When the (001) face of MgO [Fm-3m, #225] (12.6 Å thin film) is calculated with r2SCAN+rVV10, the calculated electronic band gap is 4.24 eV. Measurements on bulk MgO (rocksalt, Fm-3m) find a band gap of 7.5 eV (approximate value). When the (11-20) face of alpha-LiGaO₂ (5.8 Å thin film) is calculated with PBEsol, the calculated electronic band gap is 2.57 eV. In experiments on LiGaO2 (Pna21), the optical gap is 5.6 eV (at an unstated temperature, on a sample made by ion exchange). We ran PBEsol on MgCdSSe [P3m1, #156] and found that its calculated electronic band gap is 1.37 eV. When the (10-10) face of C14 Be₂Cr (7.3 Å thin film) is calculated with LDA (remark: doubtful), the calculated electronic band gap is 0.00 eV. We ran HSE06 on orthorhombic InS and found that its calculated electronic band gap is 1.56 eV. Measurements on it find a band gap of 1.9 eV (single crystal, 300 K, optical measurements). When the (001) face of rutile ZnF₂ (7.9 Å thin film) is calculated with HSE06@PBE, the calculated electronic band gap is 5.87 eV. Measurements on bulk ZnF2 (P42/mnm) find a band gap of 7.0 eV. When BaCaTi2O6 [I-42m] is calculated with HSE06, the calculated electronic band gap is 3.48 eV. When the (100) face of tetragonal WO₃ [P4/ncc, #130] (13.1 Å thin film) is calculated with HSE06, the calculated electronic band gap is 2.32 eV. In the lab, bulk WO3 (P21/c) shows a band gap of 2.8 eV (approximate). When the (001) face of Cu [Fm-3m, #225] (19.6 Å thin film) is calculated with r2SCAN+rVV10, the calculated electronic band gap is 0.00 eV. As measured, bulk Cu (Fm-3m) has a band gap of 0 eV (a metal, no gap). When a two-dimensional (2D) nanosheet of BaZrTe₆ [Amm2, #38] (2-layer stack) is calculated with r2SCAN, the calculated electronic band gap is 0.00 eV. We ran LDA on the (100) face of Ni₂GaAs [Pmn2₁, #31] (3.5 Å thin film) and found that its calculated electronic band gap is 0.00 eV. We ran PBEsol on the (100) face of KCuMnS₂ [I-4m2, #119] (7.8 Å thin film) and found that its calculated electronic band gap is 0.27 eV. We ran LDA on RuCoGa₂ [P4/mmm, #123] and found that its calculated electronic band gap is 0.00 eV. We ran HSEsol on LiC [Immm] and found that its calculated electronic band gap is 4.68 eV. When Cs₂Cd₂Cl₃Br₃ [P-6m2, #187] is calculated with PBE0, the calculated electronic band gap is 5.07 eV. We ran PBE0@PBE on a slab cut parallel to the (110) plane of GaP (thickness ≈ 10 Å) and found that its calculated electronic band gap is 2.22 eV. When the (100) surface of CoP [Pnma] (7.5 Å film) is calculated with vdW-DF2, the calculated electronic band gap is 0.00 eV. We ran HSE06@PBE on Al₂GeSiO₇ [Cm, #8] and found that its calculated electronic band gap is 5.57 eV. When Sn₂PbSi [P2₁/m, #11] is calculated with r2SCAN+SOC, the calculated electronic band gap is 0.00 eV. When a slab cut parallel to the (110) plane of PbSe (ca. 9 Å thick, outermost lead exchanged for tin) is calculated with HSE06@PBE, the calculated electronic band gap is 1.35 eV. We ran PBE on the (110) face of TaV₄ [C2/m, #12] (8.1 Å thin film) and found that its calculated electronic band gap is 0.00 eV. When a sheet of Hf3SnS4Se2Te2 is calculated with PBE, the calculated electronic band gap is 0.00 eV. We ran HSE06@PBE on a slab cut parallel to the (100) plane of MgSiO₃ (thickness ≈ 10 Å, indices referred to the ordered cell) and found that its calculated electronic band gap is 5.02 eV. We ran HSE06@PBE on SiSn [P6₃mc, #186] and found that its calculated electronic band gap is 0.63 eV. We ran PBEsol on the (100) surface of In [I4/mmm] (7.7 Å film) and found that its calculated electronic band gap is 0.00 eV. Experiment gives bulk In (I4/mmm) a band gap of 0 eV (a metal, no gap). We ran PBEsol on PtNi₂ [Immm, #71] and found that its calculated electronic band gap is 0.00 eV. We ran PBEsol on the (11-20) face of In₃PAs₂ [P3m1, #156] (6.4 Å thin film) and found that its calculated electronic band gap is 0.42 eV. Experiment gives bulk In3PAs2 (alloy, F-43m) a band gap of 0.7 eV (0 K, transmission edge and photoluminescence). We ran HSE06@PBE on Hf₂ZrS₆ [C2/m, #12] and found that its calculated electronic band gap is 1.69 eV. We ran PBEsol on HfZrO₄ [Cmmm, #65] and found that its calculated electronic band gap is 3.51 eV. When a two-dimensional (2D) nanosheet of PtSSe [P2₁/m, #11] (1L) is calculated with PBE+D3(BJ), the calculated electronic band gap is 1.46 eV. When a sheet of 1T-PtSe2 [P-3m1] (2 layers) is calculated with PBE+D3(BJ), the calculated electronic band gap is 0.21 eV. As measured, PtSe2 (1T monolayer, P-3m1) has a band gap of 1.79 eV (monolayer, film, scanning tunneling spectroscopy). When the (100) face of Ni₃Pd [Pmmn, #59] (4.2 Å thin film) is calculated with PBE, the calculated electronic band gap is 0.00 eV.